Computed values

tetragonal Au-Ag compound Au2Ag [I4/mmm] (keeping the Au2In lattice) was studied in HSE, where its calculated VBM–CBM gap equals 0.0 eV.
orthorhombic B3P2Sb [Imm2] was studied in HSE03, where its calculated VBM–CBM gap equals 1.0 eV.
Within HSE06+D3(BJ), monoclinic Zr2TiS3H3I3 [Cm] is found to have a calculated VBM–CBM gap of 1.8 eV.
Within HSE, wurtzite zinc telluride [P6_3mc] is found to have a calculated VBM–CBM gap of 2.3 eV. Experimentally, ZnTe (P63mc) has a band gap of 2.3 eV (nanostructure, micro-photoluminescence of single nanowires at room temperature).
Within HSE, Cd2SSe [I41/amd] is found to have a calculated VBM–CBM gap of 0.7 eV.
rhombohedral indium scandium oxide (InScO3) [R3c] was studied in SOGGA, where its calculated VBM–CBM gap equals 2.8 eV.
tetragonal Ag2ZnAsS4 [I-42m] (keeping the Cu2ZnAsS4 lattice) was studied in HSE, where its calculated VBM–CBM gap equals 0.0 eV.
Within GGA-PBEsol, triclinic zirconium tantalum niobium oxide (Zr2Ta3Nb3O12) [P1] is found to have a calculated VBM–CBM gap of 0.9 eV.
tetragonal Ag2GeMoN4 [I-4] (keeping the Na2GeMoN4 lattice) was studied in GGA-PBEsol, where its calculated VBM–CBM gap equals 0.8 eV.
wurtzite boron monophosphide [P6_3mc] was studied in HSEsol, where its calculated VBM–CBM gap equals 1.6 eV. When BP (zinc blende, F-43m) is measured, the band gap is 2.0 eV.
Within mBJ, Na2AgAs [Cmcm] is found to have a calculated VBM–CBM gap of 1.6 eV.
Within HSE, Sr5MgO6 [C2/m] (+3% biaxial strain in the (100) plane) is found to have a calculated VBM–CBM gap of 4.7 eV.